DFT results

Formula; Symmetry; experimental value; Theory; Average volume per atom [Å³ per atom]
C10H17N5O5; No. 4; -; r2SCAN+rVV10; 8.6
Br6 Cs1 Hf1 Tl1; No. 163; -; r2SCAN+rVV10; 40.2
Al1 Nb3 Ru4; No. 123; -; r²SCAN; 15.2
Ag2 Mg6 Rh1; No. 164; -; r²SCAN; 18.3
Na1 S1 Se1 Ta1; No. 186; -; r²SCAN; 18.9
Mn1 Ni3 Se8; No. 166; -; r2SCAN+rVV10; 19.8
Ga2 In1 Ti9; No. 123; -; r²SCAN; 16.8
orthorhombic KAlO2; -; volume = 14.35 Å³/atom (diffraction); r²SCAN; 14.2
Cu2 Dy1 Gd1 O4; No. 164; -; r²SCAN; 15.6
Mn2 O9 Pa1 Pb3; No. 164; -; r2SCAN+U; 13.4
Hg2Cr2TaS6; C2/m; -; r2SCAN+rVV10; 22.3
ordered Ba0.5Sr0.5CuSn2; No. 38; -; r²SCAN; 26.4
O6 Pu1 Ra2 Y1; No. 225; -; r²SCAN; 16.9
Ga8 Ir3 La3; No. 71; -; r²SCAN; 19.4
KBa4As3O; I4/mcm; -; r2SCAN+rVV10; 30.9
Bi1 Np2 O9 Rb3; No. 164; -; r2SCAN+U; 16.3
La3DyO6; R-3; -; r²SCAN; 17.5
Fe1 Ga2 Sc1; No. 62; -; r²SCAN; 16.1
Cu2 Ge1 Ni1; No. 139; -; r²SCAN; 11.8
Ag1 Au4 Si1 Zn2; No. 166; -; r²SCAN; 16.9
C3 Ce2 Mn2; No. 12; -; r²SCAN; 13.8
Pb2ThCl8; Cm; -; r2SCAN+rVV10; 26.9
N9 Nb1 Si2 Sr7; No. 11; -; r²SCAN; 16.4
Am(NO3)(SO4)·3H2O; P21/m; -; r2SCAN+rVV10; 9.9